Calculated properties

| Compound | Space group | Case | Theory | Remark | Result | observed |
|---|---|---|---|---|---|---|
| Sc2SeTe2 | R-3m | - | LDA | - | N(E) within ~0.2 eV of EF 0.142 states/eV per atom | - |
| monoclinic GaTaTe4 | No. 10 | 2D sheet, 2 layers | PBE+rVV10L | - | N(E) within ~0.2 eV of EF 0.416 states/eV per atom | - |
| C40 VSi2 | P6422 | (0001) surface, 10.6 Å film | PW91 | - | N(E) within ~0.2 eV of EF 0.693 states/eV per atom | - |
| Ir2P (diiridium phosphide) | - | film, in (111) orientation,, about 10 Å thick, with Ni for the outermost Ir | r2SCAN | - | N(E) within ~0.2 eV of EF 0.374 states/eV per atom | - |
| 2H-tantalum(IV) sulfide | - | 2D sheet, 1 layer | r2SCAN | - | N(E) within ~0.2 eV of EF 0.719 states/eV per atom | - |
| NiAs-type IrSn(10-10) slab | - | 6.9 Å film | r2SCAN | - | N(E) within ~0.2 eV of EF 0.437 states/eV per atom | - |
| tetragonal CN4Zr5 | No. 139 | - | LDA | - | N(E) within ~0.2 eV of EF 0.303 states/eV per atom | - |
| monoclinic Pd2Pt3(0 0 1) slab | No. 12 | 4.4 Å film | PBEsol | - | N(E) within ~0.2 eV of EF 1.969 states/eV per atom | - |
| hexagonal Al6LaY(11-20) slab | No. 187 | 16.1 Å film | PBEsol | - | N(E) within ~0.2 eV of EF 0.444 states/eV per atom | - |
| GaNi3 | - | film, in (111) orientation,, about 8 Å thick, with Ge for the outermost Ga | PBEsol | doubtful | N(E) within ~0.2 eV of EF 1.068 states/eV per atom; highest spin moment of any atom 0.223 μB | - |
| tetragonal C2TaTi(1 1 0) slab | No. 123 | 6.6 Å film | AM05 | - | N(E) within ~0.2 eV of EF 0.243 states/eV per atom | - |
| trigonal BrNNb | No. 156 | 2D sheet, 2 layers | PBE+D3(BJ) | - | N(E) within ~0.2 eV of EF 1.168 states/eV per atom | - |
| tetragonal CuH2 | No. 136 | - | LDA | - | N(E) within ~0.2 eV of EF 0.160 states/eV per atom | - |
| tetragonal C3HfTa2(0 0 1) slab | No. 139 | 6.7 Å film | PBEsol | doubtful: the k-mesh, or the interpolation on it, may be too coarse | N(E) within ~0.2 eV of EF 0.241 states/eV per atom | - |
| cubic Ag3Pt | No. 221 | - | PBEsol | doubtful | N(E) within ~0.2 eV of EF 0.298 states/eV per atom | - |
| hexagonal ZrSi (zirconium monosilicide) | No. 194 | - | PBE | doubtful | N(E) within ~0.2 eV of EF 0.366 states/eV per atom | - |
| WC-type vanadium monocarbide | - | - | PBEsol | doubtful | N(E) within ~0.2 eV of EF 0.880 states/eV per atom | - |
| trigonal SSnTe | No. 156 | 2D sheet, 1 layer | r²SCAN+rVV10 | - | N(E) within ~0.2 eV of EF 0.301 states/eV per atom | - |
| fcc nickel(1 1 1) slab | - | 8.0 Å film | PBE | - | N(E) within ~0.2 eV of EF 1.704 states/eV per atom; spin polarization near the Fermi level -80.34 %; highest spin moment of any atom 0.703 μB | - |
| B2 AgSc(1 1 0) slab | - | 14.4 Å film | PBEsol | - | N(E) within ~0.2 eV of EF 1.018 states/eV per atom | - |
| orthorhombic CoFe(1 0 0) slab | No. 65 | 4.2 Å film | PBEsol | - | N(E) within ~0.2 eV of EF 1.392 states/eV per atom; spin polarization near the Fermi level -78.52 %; highest spin moment of any atom 2.932 μB | - |
| monoclinic PtSe2Te2Zr | No. 6 | - | PBE+D3(BJ) | - | N(E) within ~0.2 eV of EF 0.154 states/eV per atom | - |
| Pt3Al | Pm-3m | (111) surface, 4.5 Å film | PBE | - | N(E) within ~0.2 eV of EF 0.923 states/eV per atom | - |
| monoclinic CoGeRuSi(1 0 0) slab | No. 4 | 4.6 Å film | LDA | - | N(E) within ~0.2 eV of EF 1.084 states/eV per atom; highest spin moment of any atom 0.000 μB; spin polarization near the Fermi level -2.36 % | - |
| tetragonal CoNiSi2(1 1 0) slab | No. 123 | 11.8 Å film | r²SCAN+rVV10 | - | N(E) within ~0.2 eV of EF 0.540 states/eV per atom | - |
| ZrMoS4 | Pmmn | sheet, 2 layers | PBE+D3(BJ) | - | N(E) within ~0.2 eV of EF 0.593 states/eV per atom | - |
| monoclinic NbS4Sn | No. 10 | 2D sheet, 3 layers | optB88-vdW | - | N(E) within ~0.2 eV of EF 0.424 states/eV per atom | - |
| monoclinic GeSi3TaTi(1 0 0) slab | No. 5 | 8.4 Å film | AM05 | - | N(E) within ~0.2 eV of EF 0.567 states/eV per atom | - |
| fct CoPt | - | - | r2SCAN | - | N(E) within ~0.2 eV of EF 0.775 states/eV per atom; mean magnitude of the group velocity on the Fermi surface 4.482 10⁵ m/s; spin polarization near the Fermi level -62.58 %; highest spin moment of any atom 2.202 μB | ordered moment = 1.7 μB (for Co, on a powder) |
| rhombohedral Fe2S3 (iron sesquisulfide) | No. 167 | - | PBEsol | doubtful | N(E) within ~0.2 eV of EF 0.377 states/eV per atom | - |
| tetragonal tungsten disilicide(1 0 1) slab | No. 139 | 11.9 Å film | PBEsol | - | N(E) within ~0.2 eV of EF 0.428 states/eV per atom | - |
| LiAg | - | (001) film, about 9 Å thick | PBE | doubtful | N(E) within ~0.2 eV of EF 0.267 states/eV per atom | - |